DFT results

Q: What does r2SCAN give for Sn2Si3 (Imm2) (at 3 GPa)?
A: The DOS near E<sub>F</sub> (about ±0.2 eV) is 0.056 states/eV per atom.

Task: estimate the HSE06+D3(BJ) result for hafnium tin platinum selenide (Hf<sub>2</sub>SnPtSe<sub>8</sub>) (P2/m) (+2.4% uniaxial strain along [100]).
Answer: calculated VBM–CBM gap 0.00 eV

Task: estimate the HSE06 result for TiNi<sub>5</sub>Al<sub>4</sub> intermetallic (P4/mmm).
Answer: E<sub>form</sub> -0.64 eV/atom

Q: What does evGW@r2SCAN give for InGaN2 (P3m1) (-3% uniaxial strain along [0001], other dimensions held)?
A: The calculated direct band gap is 1.705 eV.
In experiments on In0.5Ga0.5N (alloy, wurtzite, P63mc), the band gap is 1.75 eV (film, 295 K, optical absorption).

Task: estimate the PBEsol result for CdSnSeTe (R-3m) (remark: without LO-TO splitting).
Answer: ω<sub>max</sub>(Γ) 148 cm^-1

Q: What does MACE-MPA-0 (machine-learned potential) give for Ti<sub>2</sub>As<sub>3</sub>S (P4mm)?
A: The E<sub>form</sub> is -0.69 eV/atom.

Q: What does PBEsol give for calcium yttrium scandium selenide (Ca<sub>4</sub>YScSe<sub>6</sub>) (C2/m)?
A: The polycrystalline longitudinal elastic wave velocity v<sub>l</sub> is 5.090 km/s, the aggregate shear-wave velocity V<sub>S</sub> is 3.007 km/s and the Debye temperature derived from elastic moduli is 346.1 K.

Task: estimate the PBEsol result for HfZrSn intermetallic (I4mm) (on the lattice of HfNbSn).
Answer: calculated VBM–CBM gap 0.00 eV

Q: What does PET-OMAD-S (machine-learned potential) give for Ni<sub>2</sub>Ga<sub>2</sub>Al intermetallic (P-3m1) (+1% biaxial strain in the (0001) plane, other dimensions held) (remark: without LO-TO splitting)?
A: The ω<sub>max</sub>(Γ) is 339 cm^-1.

Task: estimate the PBEsol result for LaYO3 (P-3m1).
Answer: frequency of the lowest Γ-point optical mode (negative values denote imaginary frequencies) 72.22 cm^-1, directionally averaged lattice thermal conductivity κ<sub>L</sub> at 300 K 3.135 W/(m K), lattice thermal conductivity perpendicular to the c axis at 300 K 3.152 W/(m K), c-axis lattice thermal conductivity at 300 K 3.102 W/(m K) and average lattice thermal conductivity of the isotopically pure crystal at 300 K 3.136 W/(m K)

Q: What does HSE06 give for SnC<sub>5</sub>Si<sub>2</sub> (I-4)?
A: The calculated VBM–CBM gap is 1.76 eV.

Q: What does HISS give for CdIr<sub>2</sub>Sn<sub>2</sub> intermetallic (P-3m1) (+3% biaxial strain in the (0001) plane)?
A: The DOS near E<sub>F</sub> (about ±0.2 eV) is 0.340 states/eV per atom, the E<sub>strain</sub> is 26.10 meV per atom and the avg. in-plane stress (+ = tension) is 6.897 GPa.

Q: What does PBEsol give for LuIn2Ga2N5 (Imm2) (remark: without LO-TO splitting)?
A: The ω<sub>max</sub>(Γ) is 637 cm^-1.

Task: estimate the r2SCAN result for beta-tellurium trioxide (+0.8% biaxial strain in the (10-10) plane).
Answer: frequency of the lowest Γ-point optical mode (negative values denote imaginary frequencies) 220.3 cm^-1, one-third of the trace of the high-frequency dielectric tensor 4.597 and long-wavelength index of refraction (isotropic average) 2.144

Task: estimate the MACE-MPA-0 (machine-learned potential) result for PtGeSi (F-43m).
Answer: E<sub>form</sub> -0.03 eV/atom

Q: What does r2SCAN give for W<sub>2</sub>RhCuAl<sub>8</sub> intermetallic (P312)?
A: The phonon-limited in-plane resistivity ρ<sub>ab</sub> at 300 K is 89.22 μΩ cm, the phonon-induced electrical resistivity in the c direction at 300 K is 84.04 μΩ cm, the electron-phonon coupling parameter is 0.558 and the mean free path l<sub>e</sub> of conduction electrons at 300 K is 4.479 nm.